At the r2SCAN level, the lead tin oxide PbSnO2 [P4mm, No. 99] shows a calculated minimum direct energy gap of 2.175 eV.
According to HSE06@PBE, an ordered Ge0.5Si0.5O2(110) slab [C2221, No. 20] (10.0 Å thick film) has a calculated minimum direct energy gap of 5.561 eV.
At the AM05 level, a (11-20) slab of strontium zinc antimonide SrZn2Sb2 [P-3m1, No. 164] (6.7 Å thick film) shows a calculated minimum direct energy gap of 0.897 eV. As measured, bulk SrZn2Sb2 (P-3m1) has a band gap of 0.27 eV (polycrystal, thermal gap from the Seebeck maximum).
At the PBEsol level, an ordered Si0.5Ge0.5(0001) slab [R-3m, No. 166] (slab thickness 12.8 Å, H-passivated) shows a calculated minimum direct energy gap of 1.062 eV.
According to PBE0@PBE, the potassium lithium zinc sulfide KLiZnS2 [I-4m2, No. 119] has a calculated minimum direct energy gap of 4.466 eV.
According to r2SCAN, ilmenite-type zinc metagermanate [R-3, No. 148] has a calculated minimum direct energy gap of 3.360 eV.
At the HSE06@PBE level, the (11-20) surface of Cd2SeTe [P3m1] (6.7 Å film) shows a calculated minimum direct energy gap of 2.457 eV.
According to PBE, a (11-20) slab of BaS (barium sulfide) [P63/mmc, No. 194] (10.9 Å thick film) has a calculated minimum direct energy gap of 1.743 eV. When bulk BaS (phase not stated) is measured, the smallest direct gap is 3.94 eV (2 K, at X).
At the HSE06@PBE level, an anti-CdCl2-type cesium oxide(11-20) slab (6.2 Å thick film) shows a calculated minimum direct energy gap of 2.071 eV. Experiment gives bulk Cs2O (R-3m) a smallest direct gap of 2.2 eV (powder, 4.2 K, optical absorption).
At the PBE+D3 level, a sheet of tetragonal tin monoxide (2L) shows a calculated minimum direct energy gap of 2.246 eV. In the lab, bulk SnO (P4/nmm) shows a smallest direct gap of 2.27 eV.
According to r²SCANh, a HgSnCO(11-20) slab [R3m, No. 160] (7.2 Å thick film) has a calculated minimum direct energy gap of 1.425 eV.
At the HSE06@PBE level, a Cd2ZnSeTe2(11-20) slab [P3m1, No. 156] (4.4 Å thick film) shows a calculated minimum direct energy gap of 2.769 eV.
According to RPBE, an ordered PbS0.8Se0.2(010) slab [C2/m, No. 12] (8.6 Å thick film) has a calculated minimum direct energy gap of 1.504 eV.
According to HSE06, BN [P-6m2] has a calculated minimum direct energy gap of 5.841 eV. When BN (hexagonal (layered), P63/mmc) is measured, the smallest direct gap is 6.42 eV (film, 300 K, photocurrent excitation spectroscopy).
At the PBE+D3 level, an ordered In0.5Ga0.5N(010) slab [Pmc21, No. 26] (17.5 Å thick film) shows a calculated minimum direct energy gap of 0.546 eV. Experimentally, In0.5Ga0.5N (alloy, wurtzite, P63mc) has a band gap of 1.75 eV (film, 295 K, optical absorption).
According to HSE06@PBE, a wurtzite magnesium telluride(10-10) slab (4.0 Å thick film) has a calculated minimum direct energy gap of 3.646 eV. In the lab, bulk MgTe (β, wurtzite, P63mc) shows a band gap of 3.49 eV (direct).
At the HSE06@PBE level, the (100) surface of monoclinic InGaO3 [C2/m] (12.7 Å film) (remark: doubtful: differences from other cells or methods may come from unequal k-meshes, smearings or other settings) shows a calculated minimum direct energy gap of 3.409 eV. In experiments on bulk InGaO3 (β-Ga2O3 type, C2/m), the band gap is 3.3 eV (approximate).
At the HSE06@PBE level, the (110) surface of beta-Ga2O3 [C2/m] (9.0 Å film) shows a calculated minimum direct energy gap of 3.444 eV. Experiment gives bulk Ga2O3 (β, C2/m) a smallest direct gap of 4.9 eV (ARPES).
According to revPBE, a gamma-copper(I) bromide(110) slab (12.1 Å thick film) has a calculated minimum direct energy gap of 1.576 eV. As measured, bulk CuBr (zincblende, F-43m) has a band gap of 2.99 eV.
At the HSE06@PBE level, a (001) slab of CaI2 (calcium iodide) [Pnnm, No. 58] (11.4 Å thick film) shows a calculated minimum direct energy gap of 4.674 eV.
At the PW91 level, a rock-salt magnesium sulfide(110) slab (7.3 Å thick film) shows a calculated minimum direct energy gap of 1.843 eV.
At the rev-vdW-DF2 level, a sheet of Sb2SeTe2 [Cm, No. 8] (1 monolayer) shows a calculated minimum direct energy gap of 0.891 eV. In experiments on bulk Sb2SeTe2 (alloy, R-3m), the band gap is 0.42 eV (98 K, FTIR).
According to HSE06@PBE, GaN (gallium nitride) has a calculated minimum direct energy gap of 2.919 eV. In the lab, GaN (P63mc) shows a band gap of 3.4 eV (wurtzite, optical).
At the PBE level, a (101) slab of cooperite (platinum(II) sulfide) (12.1 Å thick film) shows a calculated minimum direct energy gap of 0.479 eV. Measurements on bulk PtS (P42/mmc) find a band gap of 0.64 eV (thermal gap).
According to GLLB-SC, an ordered Ga0.75Al0.25N(11-20) slab [P3m1, No. 156] (4.8 Å thick film) has a calculated minimum direct energy gap of 3.279 eV. When Ga0.75Al0.25N (alloy, P63mc) is measured, the band gap is 3.95 eV (film, 106 nm, 300 K, spectroscopic ellipsometry).
According to HSE06@PBE, the (11-20) surface of MgCdTe2 [P3m1] (4.6 Å film) has a calculated minimum direct energy gap of 3.312 eV.
At the HSE06 level, a Sn3Se2Te(100) slab [Immm, No. 71] (8.7 Å thick film) shows a calculated minimum direct energy gap of 0.961 eV.
At the HSE06@PBE level, Si2GeN4 [P21/m] shows a calculated minimum direct energy gap of 5.139 eV.
At the HSE03 level, a (001) slab of InAs (indium arsenide) [Pa-3, No. 205] (3.8 Å thick film) shows a calculated minimum direct energy gap of 2.345 eV. Experimentally, bulk InAs (sphalerite, F-43m) has a band gap of 0.36 eV (at Γ).
At the PBEsol level, a Cd3SSeTe(100) slab [Imm2, No. 44] (6.6 Å thick film) shows a calculated minimum direct energy gap of 1.167 eV.
At the vdW-DF-cx level, a (100) slab of HfO2 (hafnium oxide) [P42/nmc, No. 137] (7.1 Å thick film) shows a calculated minimum direct energy gap of 3.766 eV. Experimentally, bulk HfO2 (phase not stated) has a smallest direct gap of 5.9 eV.
At the r2SCAN level, a (10-10) slab of KAlMo2O8 (potassium aluminum molybdate) [P-3m1, No. 164] (9.7 Å thick film) shows a calculated minimum direct energy gap of 0.820 eV.